{"compound": "BiNa2O4Sb", "space_group": "C2, monoclinic", "method": "MACE-MPA-0 (machine-learned potential)", "volume [Å³ per atom]": 16.1}
{"compound": "S3Sb4Se3", "space_group": "C2/m, monoclinic", "method": "PBEsol+D3", "volume [Å³ per atom]": 24.7}
{"compound": "hexagonal-diamond Ge", "space_group": "P63/mmc, hexagonal", "method": "PET-MAD-S 1.6 (machine-learned potential)", "volume [Å³ per atom]": 23.0, "experiment": "Ge (Fd-3m): volume 22.64 Å³/atom (298 K, diffraction)"}
{"compound": "CO4Si", "space_group": "C2221, orthorhombic", "method": "PBEsol", "volume [Å³ per atom]": 10.2}